* calcium-ferrite-type CaGa2O4 in #62: r2SCAN clamped-ion permittivity ε_∞ computed with the r2SCAN functional 3.97
* LaAuO2 in #166: r2SCAN clamped-ion permittivity ε_∞ computed with the r2SCAN functional 4.76
* LiBTe2 in I-42d: r2SCAN clamped-ion permittivity ε_∞ computed with the r2SCAN functional 7.19
* TaO2Br in #63: r2SCAN clamped-ion permittivity ε_∞ computed with the r2SCAN functional 4.36
* Cs2PbSi in I41/a: r2SCAN clamped-ion permittivity ε_∞ computed with the r2SCAN functional 7.51
* SrBe(CN2)2 in #62: r2SCAN clamped-ion permittivity ε_∞ computed with the r2SCAN functional 3.31
* alpha-NaVO3 in C2/c: r2SCAN clamped-ion permittivity ε_∞ computed with the r2SCAN functional 3.22
* Li2SiO3 in #36: r2SCAN clamped-ion permittivity ε_∞ computed with the r2SCAN functional 2.56
* Rb3MgTiBr9 in #182: r2SCAN clamped-ion permittivity ε_∞ computed with the r2SCAN functional 3.43
* Sc4Ti3O12 in R3m: r2SCAN clamped-ion permittivity ε_∞ computed with the r2SCAN functional 4.72
* Ag2AlBSe4 in #82: r2SCAN clamped-ion permittivity ε_∞ computed with the r2SCAN functional 7.02
* LiYZnAs2 in P3m1: r2SCAN clamped-ion permittivity ε_∞ computed with the r2SCAN functional 12.31
* YBi2O4Cl in P4/mmm: r2SCAN clamped-ion permittivity ε_∞ computed with the r2SCAN functional 5.13
* RbBiO2 in #60: r2SCAN clamped-ion permittivity ε_∞ computed with the r2SCAN functional 3.86
* KTaO3 in #227: r2SCAN clamped-ion permittivity ε_∞ computed with the r2SCAN functional 4.04 [measured: KTaO3 (Pm-3m): electronic permittivity = 4.3 (single crystal, infrared reflectivity)]
* SbOCl2 in #70: r2SCAN clamped-ion permittivity ε_∞ computed with the r2SCAN functional 5.41
* K2NaSbSeS3 in Pnma: r2SCAN clamped-ion permittivity ε_∞ computed with the r2SCAN functional 4.00
* Sc2O2Se in P-3m1: r2SCAN clamped-ion permittivity ε_∞ computed with the r2SCAN functional 6.49
* AgTaI6 in #148: r2SCAN clamped-ion permittivity ε_∞ computed with the r2SCAN functional 9.33
* Al2O3 in #36: r2SCAN clamped-ion permittivity ε_∞ computed with the r2SCAN functional 2.44 [measured: Al2O3 (phase not stated): electronic permittivity = 3.05]
* LiMgAlF6 in #149: r2SCAN clamped-ion permittivity ε_∞ computed with the r2SCAN functional 1.98
* IrSiSe3 in #162: r2SCAN clamped-ion permittivity ε_∞ computed with the r2SCAN functional 9.71
* CaTi2SnO6 in #146: r2SCAN clamped-ion permittivity ε_∞ computed with the r2SCAN functional 6.31
* TaNb2TeIBr3Cl3 in #8: r2SCAN clamped-ion permittivity ε_∞ computed with the r2SCAN functional 6.15
* Cs5SnP3 in Pnma: r2SCAN clamped-ion permittivity ε_∞ computed with the r2SCAN functional 5.51
* FrH in #225: r2SCAN clamped-ion permittivity ε_∞ computed with the r2SCAN functional 3.17
* ordered ZnTe0.25Se0.75 in #215: r2SCAN clamped-ion permittivity ε_∞ computed with the r2SCAN functional 6.81
* ordered Ga2SiAsTe0.5Se1.5 in #156: r2SCAN clamped-ion permittivity ε_∞ computed with the r2SCAN functional 8.38
* monoclinic NaSbS2 in #15: r2SCAN clamped-ion permittivity ε_∞ computed with the r2SCAN functional 7.34
* β-Bi2O3: r2SCAN clamped-ion permittivity ε_∞ computed with the r2SCAN functional 5.97
* InS in Pnma: r2SCAN clamped-ion permittivity ε_∞ computed with the r2SCAN functional 6.78
* InSnTaO6 in P312: r2SCAN clamped-ion permittivity ε_∞ computed with the r2SCAN functional 4.78